First-principles data

crystal, space group, case, method, remark, result, observed
Mo6B2Ge, P312, -, HISS, -, mean atomic volume 14.6 A^3/atom, -
ordered In₀.₂₅Al₀.₇₅P₀.₇₅Sb₀.₂₅, "Amm2, #38", lattice fixed to that of GaAl₃P₃Sb, SOGGA, without LO-TO splitting, maximum zone-center phonon frequency (no LO-TO splitting) 431 cm-1, -
Mg₂SnY₃, "P-3m1, #164", -, r2SCAN meta-GGA, -, ΔHf -0.40 eV atom⁻¹, -
Mg₆O₈Sn, "Fm-3m, #225", -, r2SCAN meta-GGA, without LO-TO splitting, maximum zone-center phonon frequency (no LO-TO splitting) 637 cm-1, -
ordered In₀.₂₅Ga₀.₇₅P₀.₂₅Sb₀.₇₅, "Pmm2, #25", -, r2SCAN meta-GGA, -, softest optical mode frequency at q = 0 (negative if unstable) 40.50 cm-1, -
Au₂BaO₄, "I4₁/a, #88", uniaxial [001] strain of +1.2%, HSE06 hybrid DFT, -, computed Eg 3.03 eV, -
Ca₃Cu₂Mg₂P₄, "P-3m1, #164", -, MACE-MPA-0 (machine-learned potential), -, softest optical mode frequency at q = 0 (negative if unstable) 74.58 cm-1, -
CaMo₂O₅, "P2₁/m, #11", -, r2SCAN meta-GGA, -, mean atomic volume 12.9 A^3/atom, -
Ir₂PtZr, "P4/mmm, #123", -, HSE06 hybrid DFT, -, elastic stiffness c13 202.4 GPa; elastic stiffness c33 461.3 GPa; elastic stiffness c44 215.6 GPa; Hill-averaged Poisson ratio 0.241; isotropic aggregate VP 5.402 km s⁻¹; vt (polycrystal) 3.154 km s⁻¹, -
Cu₂GeS₂Se₂Zn, "C2, #5", -, DFT-LDA, -, mean atomic volume 19.2 A^3/atom, -
Ba2SnOS3, Immm, -, PBEsol+U, doubtful, hole effective mass (harmonic mean over directions) 0.677 m_0, -
CsPZn, "P-6m2, #187", -, r2SCAN meta-GGA, -, mean atomic volume 28.2 A^3/atom, -
AgScTe₂, "P-3m1, #164", -, PET-OMAD-S+D3(BJ) (machine-learned potential), -, mean atomic volume 23.9 A^3/atom, -
ordered Mg₀.₂₅Cd₀.₅Zn₀.₂₅Te, "R3m, #160", -, PBE0, -, computed Eg 2.48 eV, -
ordered Cs₀.₅K₀.₅MgP, "P4mm, #99", -, DFT (PBEsol), -, mean atomic volume 26.8 A^3/atom, -
Ge₄MnTi₇, "C2/m, #12", -, DFT (PBEsol), -, lattice constant a 5.079 Å; lattice parameter b 14.09 Å; unit cell dimension c 5.089 Å; density 6.230 g/cm³; nearest-neighbor distance averaged over all atoms 2.553 Å; β angle of the conventional unit cell 94.96 deg, -
2H-CuO₂Y, "P6₃/mmc, #194", "+1.2% shear, axes [11-20] and [1-100]", HSE06 hybrid DFT, -, computed Eg 3.95 eV, unstrained CuO2Y (phase not stated): optical gap 3.5 eV
Cu₃Ni, "Pmm2, #25", -, DFT (PBEsol), -, electron-phonon mass enhancement parameter λ 0.116; mean free path le of conduction electrons at 300 K 23.80 nm, -
YCo2Sn, Fm-3m, -, HSE06 hybrid DFT, doubtful, softest optical mode frequency at q = 0 (negative if unstable) 137.1 cm-1, -
GaNb, "Cmcm, #63", -, SevenNet-0 (machine-learned potential), -, softest optical mode frequency at q = 0 (negative if unstable) 53.21 cm-1, -
CuHgNaSSe₃Si, "P1, #1", -, DFT (PBEsol), -, G_VRH 14.51 GPa; Hill-averaged Young's modulus 39.34 GPa; Hill-averaged Poisson ratio 0.355; isotropic aggregate VP 3.546 km s⁻¹; vt (polycrystal) 1.679 km s⁻¹, -
InGa2N2As, P3m1, at 5 GPa, r2SCAN meta-GGA, -, mean atomic volume 15.6 A^3/atom, -
AuCl (aurous chloride), "I4₁/amd, #141", -, SCAN, -, computed lowest direct bandgap 1.919 eV, -
c-boron monophosphide, -, -, SOGGA, -, computed lowest direct bandgap 3.336 eV, "BP (F-43m): smallest direct gap 4.25 eV (film, photo- and electroreflectance)"